Calculated properties

FeCoB2 [Imma] by PBEsol => total magnetic moment per atom 0.3 μB per atom
CoGeMnRh [#216] by LDA => cell volume per atom 12 A^3/atom
CaCu2O2 [#141] by r2SCAN => cell volume per atom 13 A^3/atom
Cu2IrNi4 [#12] by PET-OMat-S (machine-learned potential) => lowest zone-center optical phonon frequency (negative if imaginary) 105.3 cm^-1
1T-platinum diselenide by r2SCAN => near-Fermi-level density of states (DOS, window half-width ≈ 0.2 eV) 0.161 states/eV per atom, ⟨vF⟩ 3.409 10⁵ m/s
Be3S4Te2Zn3 [#156], biaxially strained by -1.5% in the (0001) plane by r2SCANh => calculated lowest direct bandgap 2.400 eV
CoIrNb6 [#139] by PBEsol => cell volume per atom 16 A^3/atom
At2Cd [#122] by PBEsol => electron effective mass 0.15 m0
CCoLa2Mg [#123], at 2 GPa by r2SCAN => change in cell volume -2.541 %
Al2As2NSb [#44] by HSEsol => calculated energy gap 0.0 eV
AlSSbZn [#160] by PET-OMat-S (machine-learned potential) => cell volume per atom 25 A^3/atom
ferroelectric orthorhombic hafnium oxide by PBEsol => cell volume per atom 11 A^3/atom [measured: HfO2 (P21/c): volume 11.53 Å³/atom (diffraction)]
Re4TaTi [#216] by r2SCAN => near-Fermi-level density of states (DOS, window half-width ≈ 0.2 eV) 1.201 states/eV per atom
HfO3Zn [#62] by PBEsol => cell volume per atom 11 A^3/atom
Sc4Tl4Te7Se [R3m] by r2SCAN (remark: doubtful: it includes the strain energy of another functional's geometry) => formation energy -1.1 eV atom⁻¹
AgNb5 [#65], +1.6% [001] uniaxial strain by r2SCAN => distance from silver to the furthest atom in its first coordination sphere 3.425 angstrom, average lateral strain -0.594 %